Calculations on Sn2C3Si3 (P3m1, No. 156) with MACE-MPA-0 (machine-learned potential) yield a bulk modulus of 61 GPa. Calculations on a sheet of Ti2Se3S3 with DFT (PBE) (remark: doubtful) yield an ionization energy of 5.2 eV. With DFT-LDA, we obtain for a sheet of Sn2SSe (remark: doubtful) an electron affinity of 3.5 eV. Measurements on unstrained MnPS3 (monoclinic, C2/m) find a band gap of 3.0 eV. With optB88-vdW, we obtain for manganese thiophosphate (C2/m, No. 12) (under biaxial strain of +2.4% in the (001) plane) a computed band gap of 1.1 eV. Calculations on CaLa2HfZn4 (R-3m, No. 166) (uniaxially strained by +1% along [0001]) with DFT (PBEsol) yield a density of states within about 0.2 eV of the Fermi level of 0.963 states/eV per atom, an energy relative to the unstrained cell of 0.498 meV/atom and a uniaxial stress, positive in tension of 0.798 GPa. With DFT (PBE), we obtain for Ca4ZnO5 (I4/mmm, No. 139) (uniaxially strained by +1.5% along [001]) a lattice constant a of 3.372 Å, a lattice constant c of 23.84 Å, a density of 3.746 g/cm³, a mean distance to the nearest neighbour of 2.286 Å, a shortest distance from O to its first shell of neighbours of 2.212 Å and a longest distance from O to its first shell of neighbours of 2.514 Å. Measurements on W (Im-3m) find a volume of 15.85 Å³/atom (diffraction). With r2SCAN meta-GGA, we obtain for wolfram a volume of 16 Å³/atom. Calculations on HfZr3O8 (Pmmm, No. 47) (under 6 GPa) with optB86b-vdW yield a mean electron mass of 0.82 m_e.